Within r2SCAN+rVV10, ClS$_{2}$SbSr (Pnma) is found to have a calculated band gap of 1.8 eV. ordered GeAs$_{0.75}$P$_{1.25}$ (Cm) was studied in DFT-HSE06, where its calculated band gap equals 2.1 eV. strontium metavanadate (C2/m) was studied in DFT-HSE06, where its calculated band gap equals 4.6 eV. H$_{3}$Ni$_{2}$Ta$_{4}$ (P$\bar{4}$m2) was studied in DFT-r2SCAN, where its calculated band gap equals 0.0 eV. Ca$_{5}$Cl$_{20}$In$_{4}$Li$_{6}$ (P$\bar{3}$) was studied in DFT-HSE06, where its calculated band gap equals 4.6 eV. Within DFT-r2SCAN, ThZn$_{4}$ (I4/mmm) is found to have a calculated band gap of 0.0 eV. Within DFT-HSE06, hexagonal GaTe (P63/mmc) is found to have a calculated band gap of 0.9 eV. In experiments on GaTe (P63/mmc), the smallest direct gap is 1.45 eV (film, optical transmission). Ge2Te3I4 (R-3m) was studied in DFT-HSE06, where its calculated band gap equals 1.1 eV.